Computed values

We ran PBE on yttrium niobate (Pmc2₁, No. 26) and found that its calculated Eg is 2.90 eV. Experiment gives YNbO4 (C2/c) a band gap of 4.1 eV.

When AlGaYN₃ (Cm, No. 8) (-1.5% [100] uniaxial strain) is calculated with HSE06@PBE, the calculated Eg is 3.69 eV.

When indium(III) antimonide (R3̄m, No. 166) (at the lattice parameters of AlSb) is calculated with r²SCAN, the calculated Eg is 0.00 eV. Measurements on unstrained InSb (F-43m) find a band gap of 0.17 eV (298 K, direct).

When SnBaK₂O₄ (C2/m, No. 12) ((100) biaxial strain, ε = +3.6%) is calculated with LDA, the calculated Eg is 1.32 eV.

When AlGaY₄Sb₆ (Pm, No. 6) is calculated with PBE, the calculated Eg is 0.00 eV.

We ran HSE06+D3(BJ)-ATM on ordered Hf₀.₇₅Zr₀.₂₅O₂ (I4̄2m, No. 121) and found that its calculated Eg is 6.11 eV.

We ran HSE06@PBE on Al8P5As3 (Pm) and found that its calculated Eg is 2.44 eV.

When Mo₃WS₅Se₃ (Pm, No. 6) is calculated with GW (G0W0@PBE), the calculated Eg is 1.11 eV.

We ran PBE0@PBE on cubic perovskite calcium tin oxide and found that its calculated Eg is 4.25 eV. Experimentally, CaSnO3 (Pnma) has a band gap of 4.4 eV (powder, diffuse reflectance).

When AlAg (C2/m) (+0.5% biaxial strain in the (100) plane) is calculated with optB88-vdW, the calculated Eg is 0.00 eV.

We ran HSE06 on WZ aluminum arsenide (at the lattice parameters of GaAs) and found that its calculated Eg is 2.42 eV. Experimentally, unstrained AlAs (phase not stated) has a band gap of 2.23 eV (indirect, Gamma-X).

We ran PBE on AlGaIn₂P₄ (Pm, No. 6) and found that its calculated Eg is 1.06 eV. As measured, Al0.25Ga0.25In0.5P (alloy, F-43m) has a band gap of 2.25 eV (disordered alloy, at direct-indirect crossover composition).

We ran PBEsol on LN (Pna2₁, No. 33) ((001) biaxial strain, ε = -1.2%) and found that its calculated Eg is 3.19 eV. As measured, unstrained LiNbO3 (R3c) has an optical gap of 3.72 eV (single crystal, nominally pure, congruent composition (Li-deficient), optical transmission edge).

When CuAu-ordered GaP₀.₅As₀.₅ ((001) biaxial strain, ε = -1%) is calculated with GW (G0W0@LDA), the calculated Eg is 1.59 eV. Experimentally, unstrained GaP0.5As0.5 (alloy, F-43m) has a band gap of 2.0 eV (300 K).

We ran r²SCAN on TaLi₂PO₆ (R3, No. 146) and found that its calculated Eg is 3.98 eV.

When bismuth antimonate (Cmmm, No. 65) is calculated with PBE0@PBE, the calculated Eg is 2.52 eV.

We ran PBE+D3(BJ) on InMg₄Sb (R3̄m, No. 166) and found that its calculated Eg is 0.00 eV.

When Nb2CSi (R-3m) (at 10 GPa) is calculated with PBE, the calculated Eg is 0.00 eV.

When Si₃Ge₂Sn (P3m1, No. 156) ((0001) biaxial strain, ε = +1.2%) is calculated with WC, the calculated Eg is 0.00 eV.

When calcium chloride (Fm3̄m, No. 225) is calculated with HSE06@PBE, the calculated Eg is 6.39 eV. Experiment gives CaCl2 (Pnnm) a band gap of 10.5 eV (single crystal, XPS and quantum yield).

When scheelite-type rubidium pertechnetate is calculated with RPBE, the calculated Eg is 3.61 eV.

When germanium(IV) nitride (I4̄3d, No. 220) ((111) biaxial strain, ε = -1.5%) is calculated with PBE, the calculated Eg is 2.15 eV.

When YSbO₄ (Cmmm, No. 65) (P = 7.5 GPa) is calculated with PBE (remark: doubtful), the calculated Eg is 1.57 eV.

When NiFeReTi (P4mm, No. 99) is calculated with PBEsol, the calculated Eg is 0.00 eV.

We ran HSE06@PBE on SnZnSi2O6 (C2/c) and found that its calculated Eg is 4.23 eV.

When akimotoite (MgSiO3) (R-3) (-3% biaxial strain in the (0001) plane) is calculated with PBE, the calculated Eg is 6.42 eV. When unstrained MgSiO3 (enstatite, Pbca) is measured, the band gap is 8.8 eV (300 K, normal-incidence specular reflectance).

We ran r²SCAN on NbTaLa₂O₈ (P2, No. 3) (+1% [001] uniaxial strain) and found that its calculated Eg is 3.96 eV.

When Na2Mn2AsSb (P4mm) (+2.4% uniaxial strain along [110]) is calculated with TPSS, the calculated Eg is 0.28 eV.

We ran PBE on Ru₂W (Fd3̄m, No. 227) (at the lattice parameters of NbRu₂) and found that its calculated Eg is 0.00 eV.

When Li₇SbO₆ (R3, No. 146) is calculated with PBE, the calculated Eg is 3.81 eV.

When Re3P (I-42m) is calculated with PBE, the calculated Eg is 0.00 eV.

We ran PBEsol on Ga₂AlN₃ (Cmc2₁, No. 36) (+3.6% [010] uniaxial strain) and found that its calculated Eg is 2.43 eV. Measurements on Ga2AlN3 (alloy, P63mc) find a band gap of 4.09 eV (film, photoluminescence peak).